Computed values

ZnSb2O6 (P4_2/mnm, no. 136) | r2SCAN meta-GGA | mean atomic volume: 11.3 A^3/atom; vs expt.: volume = 11.19 Å³/atom (diffraction)
Ti2Nb4V4O11 (C2/m, no. 12) | r2SCAN+U | shear modulus G: 118 GPa | tensile modulus: 297 GPa
ScAlCTe (Pna2_1, no. 33) | r2SCAN meta-GGA | magnetic moment per atom: 0.00 μ_B/atom
Al2Ti3Si2O13 (P31m, no. 157) | r2SCAN meta-GGA | mean atomic volume: 11.0 A^3/atom
Th4GeTeSe2 (P4/mmm) | r2SCAN+rVV10 | mean atomic volume: 27.9 A^3/atom
B2O3 (Pbcn, no. 60) | DD-RSH-CAM | computed energy band gap: 12.89 eV; vs expt.: B2O3 (phase not stated): band gap = 9.0 eV
FePdSi (P-62m, no. 189) | Meep, on r2SCAN | wire-grid PER at 193 nm: 23.6 dB | transmission of the wire grid at 193 nm: 28 %
Ca3VO4 (Pm-3m), temperature: 300 | Boltzmann equation in PET-OMat, on a structure that the potential relaxed and DFT didn't | relative weight of the Wigner coherence term in κ_lat at 300 K (BTE with an ML interatomic potential): 3.17 % | fraction of the scattering of heat-carrying phonons arising from four-phonon (4ph) processes at 300 K in a Boltzmann transport calculation with a machine learning interatomic potential (MLIP): 14.7 % | mean free path above which phonons carry half of the heat at 300 K (Boltzmann transport, machine-learned potential): 76.6 nm | κ_lat (a axis, 300 K, MLIP-BTE): 11.05 W/m·K | κL along b at 300 K (BTE, MLIP): 11.05 W/m·K | lattice thermal conductivity κL in the c direction at 300 K from the phonon BTE with a machine learning interatomic potential: 11.05 W/m·K
ZnMnMo3O8 (P63mc), (0001) surface | r2SCAN+U (remark: may be polar) | surface energy: 0.99 J/m2
NaSnBr3 (R3c, no. 161), (01-12)-oriented surface | r2SCAN+rVV10 | surface energy: 0.16 J/m2
LiPtAsO5 (P-1, no. 2) | r2SCAN meta-GGA | density ρ: 6.70 g/cm³ | decomposition energy (negative if stable): 41 meV per atom | cohesive energy: 4.31 eV/atom
KGaSi7Te12 (P1, no. 1), temperature: 300 | r2SCAN meta-GGA | κL along the highest-κ direction at 300 K (r2SCAN, BTE): 0.39 W/m·K | directionally averaged lattice thermal conductivity κl at 300 K for a monoisotopic composition (Peierls–Boltzmann equation, r2SCAN): 0.34 W/m·K | 4-phonon to total scattering rate ratio for heat-carrying modes (phonon BTE, r2SCAN, 300 K): 27.8 % | κ-weighted median phonon MFP (r2SCAN, BTE, 300 K): 18.0 nm | r2SCAN phonon thermal conductivity in the a direction at 300 K from Boltzmann transport theory: 0.31 W/m·K | b-axis lattice thermal conductivity at 300 K from the Boltzmann transport equation with r2SCAN: 0.35 W/m·K